Relaxed structures from a DFT study of Li on Sc's site in Sc2O3 (Ia-3)

They can include metastable forms and reference structures, such as a clean host or a free molecule. Learned potentials proposed many of the starting structures, and made any amorphous part.

A periodic cell (LiO48Sc31, charge -1, net moment 1 μB), relaxed in DD-RSH-CAM with forces of up to 0.12 eV/Å left:
80
Lattice="0 0 -9.8336 0 9.8336 0 9.8336 0 0" pbc="T T T"
Sc 7.389 7.046 -9.825
O 3.535 1.301 -8.875
O 6.287 3.62 -8.898
O 1.369 6.243 -8.876
O 8.419 8.476 -8.806
O 6.187 0.927 -8.463
O 8.809 1.454 -8.506
O 0.949 3.549 -8.548
O 3.627 3.985 -8.454
O 8.519 5.805 -8.458
O 5.847 6.304 -8.541
O 3.902 8.445 -8.53
O 1.353 8.763 -8.254
Sc 4.927 2.467 -7.748
Sc 9.728 7.306 -7.707
Sc 7.752 0.003 -7.43
Sc 2.102 4.914 -7.38
Sc 7.006 4.899 -7.379
Sc 2.889 0.053 -7.318
Sc 9.81 2.448 -7.056
Sc 4.921 7.382 -7.024
O 1.308 0.938 -6.337
O 8.527 3.977 -6.295
O 3.619 5.869 -6.303
O 6.211 8.893 -6.299
O 3.995 1.395 -6.199
O 5.858 3.531 -6.215
O 0.93 6.277 -6.208
O 8.888 8.44 -6.192
O 1.386 3.619 -5.864
O 6.294 6.208 -5.864
O 8.466 1.294 -5.843
O 3.558 8.546 -5.841
Sc 2.446 2.108 -4.911
Sc 7.39 2.805 -4.909
Sc 4.916 4.915 -4.919
Sc 9.832 4.904 -4.912
Sc 2.447 7.023 -4.92
Sc 7.381 7.732 -4.917
Sc 4.938 9.83 -4.897
Sc 9.832 9.829 -4.922
O 6.298 1.298 -3.971
O 3.527 3.624 -3.979
O 8.446 6.206 -3.978
O 1.371 8.534 -4.016
O 0.936 1.382 -3.658
O 8.891 3.54 -3.621
O 3.981 6.301 -3.628
O 5.869 8.448 -3.623
O 3.62 0.945 -3.542
O 6.208 3.975 -3.537
O 1.301 5.856 -3.546
O 8.541 8.887 -3.534
Sc 4.907 2.449 -2.811
Sc 0.017 7.39 -2.801
Sc 2.809 4.92 -2.467
Sc 7.734 4.918 -2.456
Sc 2.082 0 -2.43
Sc 7.044 0.024 -2.444
Sc 0.006 2.425 -2.097
Sc 4.935 7.382 -2.115
O 8.482 1.039 -1.471
O 1.301 4.015 -1.38
O 6.208 5.863 -1.389
O 3.65 8.888 -1.396
O 5.812 1.368 -1.297
O 3.975 3.547 -1.306
O 8.883 6.308 -1.295
O 1.035 8.372 -1.348
O 1.453 1.347 -1.036
O 3.536 6.213 -0.957
O 8.459 3.649 -0.935
O 6.306 8.542 -0.938
Li 9.68 0.096 -0.186
Sc 2.446 7.702 -0.095
Sc 4.911 0.003 -0.01
Sc 7.414 2.09 -0.01
Sc 2.437 2.797 -0.027
Sc 0.003 4.915 -0.02
Sc 4.919 4.913 -0.005

A periodic cell (LiO48Sc31, charge +4), relaxed in DD-RSH-CAM with forces of up to 0.19 eV/Å left:
80
Lattice="0 0 -9.8336 0 9.8336 0 9.8336 0 0" pbc="T T T"
Sc 4.911 0.002 -9.832
Sc 0.02 4.904 -9.821
Sc 2.672 7.631 -9.631
Li 0.853 0.371 -9.444
O 8.394 8.553 -8.984
O 8.911 1.183 -8.881
O 3.519 1.269 -8.909
O 6.285 3.665 -8.884
O 1.413 6.152 -8.902
O 0.924 3.473 -8.564
O 5.853 6.291 -8.562
O 6.218 0.988 -8.465
O 3.618 3.957 -8.465
O 8.543 5.913 -8.501
O 4.092 8.456 -8.505
O 1.415 8.769 -8.461
Sc 4.888 2.478 -7.699
Sc 0.101 7.349 -7.723
Sc 2.151 4.912 -7.38
Sc 7.047 4.952 -7.373
Sc 2.835 9.811 -7.355
Sc 7.653 0.015 -7.305
Sc 0.114 2.541 -6.972
Sc 4.938 7.34 -7
O 1.307 0.935 -6.331
O 8.577 3.983 -6.345
O 3.632 5.862 -6.304
O 8.873 8.459 -6.272
O 6.213 8.893 -6.313
O 3.984 1.382 -6.225
O 5.883 3.544 -6.233
O 0.97 6.321 -6.221
O 8.48 1.315 -6.023
O 1.412 3.63 -5.882
O 6.316 6.216 -5.872
O 3.523 8.538 -5.842
Sc 4.91 0.008 -4.969
Sc 2.507 2.133 -4.957
Sc 7.389 2.808 -4.975
Sc 0.013 4.92 -4.966
Sc 7.359 7.715 -4.977
Sc 0.024 0.012 -4.939
Sc 4.929 4.91 -4.94
Sc 2.473 7.025 -4.9
O 6.332 1.261 -4.031
O 3.564 3.62 -3.992
O 8.438 6.208 -4.025
O 1.341 8.535 -3.782
O 0.967 1.417 -3.705
O 8.93 3.539 -3.674
O 5.814 8.422 -3.662
O 3.677 0.964 -3.559
O 6.249 3.95 -3.578
O 1.279 5.842 -3.562
O 3.97 6.285 -3.634
O 8.513 8.938 -3.508
Sc 4.96 2.484 -2.852
Sc 9.726 7.255 -2.942
Sc 6.875 9.7 -2.586
Sc 2.217 0.136 -2.544
Sc 7.734 4.846 -2.509
Sc 2.839 4.915 -2.494
Sc 0.201 2.606 -2.191
Sc 4.864 7.328 -2.119
O 5.975 1.355 -1.351
O 1.335 4.025 -1.394
O 6.22 5.801 -1.422
O 4.018 3.505 -1.316
O 8.944 6.296 -1.334
O 3.443 8.833 -1.317
O 1.449 1.326 -1.091
O 8.492 3.458 -1.023
O 6.226 8.497 -0.981
O 3.562 6.178 -0.944
O 8.684 0.622 -0.301
O 8.986 9.101 -0.259
Sc 7.288 6.911 -0.087
Sc 7.173 2.245 -0.002
Sc 2.504 2.801 -0.037
Sc 4.894 4.899 -0.009

A periodic cell (LiO48Sc31, charge +3, net moment 1 μB), relaxed in DD-RSH-CAM with forces of up to 0.26 eV/Å left:
80
Lattice="0 0 -9.8336 0 9.8336 0 9.8336 0 0" pbc="T T T"
Sc 4.944 0.022 -9.829
Sc 0.036 4.904 -9.812
Sc 7.361 2.143 -9.705
Sc 2.674 7.647 -9.644
Li 0.566 0.531 -9.308
O 8.459 8.672 -9.198
O 3.536 1.271 -8.91
O 6.331 3.626 -8.883
O 1.429 6.166 -8.904
O 0.968 3.517 -8.561
O 5.854 6.271 -8.566
O 8.835 1.451 -8.464
O 3.644 3.952 -8.456
O 8.55 5.963 -8.494
O 4.081 8.457 -8.509
O 1.385 8.803 -8.509
O 6.191 0.946 -8.434
Sc 4.909 2.465 -7.708
Sc 0.132 7.355 -7.722
Sc 2.158 4.889 -7.377
Sc 7.048 4.93 -7.375
Sc 2.819 9.821 -7.372
Sc 7.731 0.15 -7.285
Sc 0.014 2.476 -7.03
Sc 4.946 7.356 -7.006
O 1.301 0.92 -6.324
O 8.558 3.977 -6.331
O 3.641 5.863 -6.295
O 8.889 8.492 -6.341
O 6.222 8.907 -6.309
O 3.975 1.385 -6.23
O 5.884 3.535 -6.221
O 0.974 6.323 -6.223
O 1.417 3.625 -5.888
O 6.314 6.213 -5.882
O 8.483 1.301 -5.797
O 3.515 8.539 -5.848
Sc 4.906 0.009 -4.973
Sc 2.495 2.137 -4.965
Sc 0.03 4.885 -4.98
Sc 7.365 7.729 -5.005
Sc 0.035 0.018 -4.914
Sc 7.388 2.815 -4.928
Sc 4.933 4.901 -4.936
Sc 2.484 7.022 -4.903
O 6.304 1.267 -4.005
O 3.571 3.615 -3.985
O 8.444 6.185 -4.045
O 0.982 1.417 -3.678
O 8.936 3.541 -3.655
O 5.807 8.421 -3.665
O 1.359 8.526 -3.743
O 6.244 3.952 -3.553
O 1.29 5.827 -3.574
O 3.969 6.277 -3.633
O 8.503 8.884 -3.559
O 3.669 0.959 -3.541
Sc 9.727 7.235 -2.971
Sc 4.969 2.465 -2.817
Sc 6.881 9.712 -2.582
Sc 2.209 0.145 -2.51
Sc 7.744 4.833 -2.5
Sc 2.849 4.902 -2.486
Sc 0.197 2.595 -2.17
Sc 4.865 7.324 -2.125
O 1.339 4.023 -1.388
O 6.229 5.785 -1.412
O 5.994 1.347 -1.318
O 4.001 3.492 -1.306
O 8.946 6.298 -1.345
O 3.467 8.829 -1.329
O 8.477 0.352 -0.961
O 1.395 1.319 -1.038
O 8.519 3.466 -1.003
O 6.235 8.466 -0.977
O 3.579 6.169 -0.937
O 9.025 9.14 -0.475
Sc 7.277 6.888 -0.092
Sc 2.497 2.791 -0.013
Sc 4.916 4.856 -0.006

A periodic cell (LiO48Sc31, charge +2, net moment 2 μB), relaxed in DD-RSH-CAM with forces of up to 0.16 eV/Å left:
80
Lattice="0 0 -9.8336 0 9.8336 0 9.8336 0 0" pbc="T T T"
Sc 4.952 0.019 -9.818
Sc 0.035 4.908 -9.812
Sc 7.389 2.124 -9.736
Sc 2.67 7.642 -9.635
Li 0.418 0.381 -9.426
O 3.549 1.271 -8.893
O 6.342 3.606 -8.882
O 1.433 6.165 -8.884
O 8.246 8.453 -8.728
O 0.963 3.515 -8.552
O 5.854 6.256 -8.553
O 8.836 1.386 -8.503
O 8.556 5.912 -8.471
O 4.079 8.446 -8.498
O 1.378 8.793 -8.506
O 6.194 0.945 -8.434
O 3.653 3.955 -8.442
Sc 4.917 2.453 -7.706
Sc 0.113 7.371 -7.713
Sc 2.148 4.883 -7.364
Sc 7.049 4.913 -7.371
Sc 2.809 9.821 -7.374
Sc 7.713 0.094 -7.29
Sc 0.01 2.444 -7.046
Sc 4.95 7.342 -6.996
O 1.301 0.912 -6.319
O 8.561 3.961 -6.319
O 3.635 5.858 -6.278
O 8.914 8.461 -6.25
O 6.209 8.89 -6.288
O 3.972 1.374 -6.219
O 5.88 3.524 -6.21
O 0.973 6.306 -6.208
O 1.408 3.61 -5.879
O 6.308 6.191 -5.874
O 8.49 1.298 -5.805
O 3.505 8.531 -5.84
Sc 2.482 2.126 -4.954
Sc 0.03 4.876 -4.955
Sc 7.364 7.715 -4.987
Sc 4.906 9.828 -4.953
Sc 0.017 0.007 -4.904
Sc 7.396 2.806 -4.92
Sc 4.93 4.894 -4.923
Sc 2.47 7.015 -4.884
O 6.301 1.268 -3.997
O 3.562 3.61 -3.976
O 8.437 6.173 -4.019
O 0.982 1.414 -3.666
O 1.354 8.527 -3.723
O 8.931 3.528 -3.632
O 1.28 5.836 -3.55
O 3.965 6.271 -3.616
O 5.803 8.415 -3.649
O 8.476 8.857 -3.621
O 3.672 0.955 -3.536
O 6.243 3.948 -3.538
Sc 9.699 7.273 -2.944
Sc 4.964 2.462 -2.81
Sc 6.917 9.731 -2.561
Sc 2.217 0.149 -2.498
Sc 7.746 4.847 -2.478
Sc 2.836 4.897 -2.468
Sc 0.158 2.544 -2.125
Sc 4.879 7.329 -2.112
O 8.639 0.758 -1.518
O 1.328 4.017 -1.376
O 6.231 5.809 -1.406
O 5.975 1.346 -1.304
O 4.008 3.498 -1.3
O 8.952 6.324 -1.318
O 3.47 8.822 -1.318
O 9.23 9.502 -1.127
O 1.482 1.344 -1.04
O 8.505 3.54 -0.969
O 6.254 8.492 -0.967
O 3.578 6.166 -0.924
Sc 7.311 6.933 -0.058
Sc 2.496 2.791 -0.005
Sc 4.934 4.858 -0.002

A periodic cell (LiO48Sc31, charge +4), relaxed in HSE06 with forces of up to 0.29 eV/Å left:
80
Lattice="0 0 -9.8336 0 9.8336 0 9.8336 0 0" pbc="T T T"
Sc 0.011 4.903 -9.818
Sc 2.667 7.632 -9.636
Li 0.868 0.376 -9.443
O 8.404 8.551 -8.981
O 8.932 1.201 -8.867
O 3.505 1.263 -8.913
O 6.283 3.676 -8.883
O 1.415 6.143 -8.91
O 0.918 3.464 -8.577
O 5.845 6.294 -8.559
O 6.213 0.988 -8.465
O 3.618 3.954 -8.465
O 8.541 5.911 -8.492
O 4.098 8.452 -8.511
O 1.41 8.762 -8.456
Sc 4.884 2.475 -7.699
Sc 0.099 7.341 -7.716
Sc 2.149 4.904 -7.386
Sc 7.045 4.952 -7.372
Sc 2.839 9.804 -7.353
Sc 7.655 0.008 -7.311
Sc 0.106 2.526 -6.992
Sc 4.934 7.338 -6.996
O 8.578 3.98 -6.357
O 1.301 0.925 -6.346
O 3.629 5.856 -6.31
O 8.877 8.453 -6.26
O 6.21 8.892 -6.317
O 3.986 1.385 -6.222
O 5.879 3.539 -6.23
O 0.97 6.318 -6.218
O 8.47 1.308 -6.018
O 1.406 3.62 -5.891
O 6.324 6.215 -5.866
O 3.52 8.54 -5.833
Sc 4.916 0.012 -4.965
Sc 2.501 2.129 -4.96
Sc 7.389 2.808 -4.975
Sc 0.014 4.914 -4.966
Sc 7.364 7.72 -4.968
Sc 0.025 0.008 -4.941
Sc 4.928 4.91 -4.94
Sc 2.47 7.025 -4.898
O 6.345 1.263 -4.031
O 3.556 3.62 -4
O 8.443 6.211 -4.021
O 1.351 8.533 -3.785
O 0.96 1.419 -3.713
O 8.925 3.531 -3.68
O 5.82 8.424 -3.657
O 3.681 0.963 -3.553
O 6.247 3.959 -3.573
O 1.278 5.837 -3.555
O 3.972 6.292 -3.637
O 8.529 8.951 -3.489
Sc 4.962 2.486 -2.855
Sc 9.734 7.26 -2.928
Sc 6.889 9.706 -2.577
Sc 2.216 0.133 -2.546
Sc 2.84 4.911 -2.499
Sc 7.738 4.854 -2.512
Sc 0.192 2.601 -2.192
Sc 4.863 7.332 -2.119
O 5.971 1.364 -1.351
O 1.327 4.026 -1.401
O 6.215 5.804 -1.425
O 4.019 3.497 -1.316
O 8.948 6.308 -1.321
O 3.447 8.829 -1.323
O 1.438 1.319 -1.094
O 8.486 3.468 -1.024
O 3.548 6.174 -0.951
O 6.238 8.503 -0.972
O 8.694 0.642 -0.306
O 9.013 9.104 -0.256
Sc 7.283 6.915 -0.081
Sc 4.908 0.007 -0.003
Sc 7.164 2.259 -0.006
Sc 2.5 2.797 -0.043
Sc 4.884 4.905 -0.009

A periodic cell (LiO48Sc31, charge +4), relaxed in DD-RSH-CAM with forces of up to 0.29 eV/Å left:
80
Lattice="0 0 -9.8336 0 9.8336 0 9.8336 0 0" pbc="T T T"
Sc 7.271 2.202 -9.818
Sc 0.033 4.905 -9.817
Sc 2.676 7.636 -9.637
Li 0.724 0.476 -9.365
O 8.443 8.737 -9.131
O 3.555 1.266 -8.91
O 6.309 3.638 -8.896
O 1.43 6.145 -8.891
O 8.999 1.635 -8.632
O 0.927 3.465 -8.565
O 5.852 6.276 -8.557
O 6.285 0.965 -8.455
O 3.629 3.943 -8.454
O 8.549 5.963 -8.497
O 4.092 8.454 -8.503
O 1.394 8.789 -8.496
Sc 4.91 2.47 -7.706
Sc 0.127 7.34 -7.714
Sc 2.162 4.892 -7.367
Sc 7.05 4.938 -7.373
Sc 2.837 9.815 -7.36
Sc 7.628 0.034 -7.221
Sc 4.928 7.328 -6.997
Sc 0.067 2.517 -6.944
O 1.306 0.916 -6.318
O 8.565 3.989 -6.319
O 3.629 5.856 -6.297
O 8.863 8.46 -6.325
O 6.205 8.893 -6.293
O 3.99 1.375 -6.226
O 5.886 3.539 -6.231
O 0.978 6.326 -6.213
O 8.466 1.291 -5.911
O 1.426 3.634 -5.871
O 6.31 6.207 -5.876
O 3.513 8.534 -5.841
Sc 2.506 2.129 -4.958
Sc 0.025 4.904 -4.959
Sc 7.359 7.697 -4.967
Sc 0.036 0 -4.919
Sc 4.888 0.002 -4.947
Sc 7.38 2.816 -4.943
Sc 4.927 4.899 -4.933
Sc 2.481 7.019 -4.886
O 6.316 1.26 -4.02
O 3.566 3.61 -3.983
O 8.441 6.187 -4.026
O 1.35 8.528 -3.754
O 0.972 1.406 -3.689
O 8.931 3.532 -3.663
O 5.809 8.411 -3.657
O 6.247 3.953 -3.563
O 1.283 5.835 -3.556
O 3.972 6.276 -3.627
O 8.506 8.886 -3.559
O 3.667 0.961 -3.542
Sc 9.73 7.24 -2.947
Sc 4.962 2.476 -2.834
Sc 6.888 9.71 -2.593
Sc 2.211 0.133 -2.516
Sc 7.74 4.84 -2.504
Sc 2.846 4.906 -2.483
Sc 0.195 2.593 -2.182
Sc 4.866 7.322 -2.117
O 1.336 4.018 -1.384
O 6.23 5.792 -1.407
O 5.964 1.353 -1.336
O 4.004 3.497 -1.309
O 8.942 6.305 -1.327
O 3.467 8.831 -1.316
O 1.41 1.313 -1.053
O 8.511 3.471 -1.022
O 6.24 8.476 -0.975
O 8.433 0.357 -0.943
O 3.57 6.172 -0.936
O 8.981 9.161 -0.438
Sc 7.276 6.897 -0.086
Sc 4.934 0.003 -0.003
Sc 2.506 2.79 -0.023
Sc 4.903 4.873 -0.006
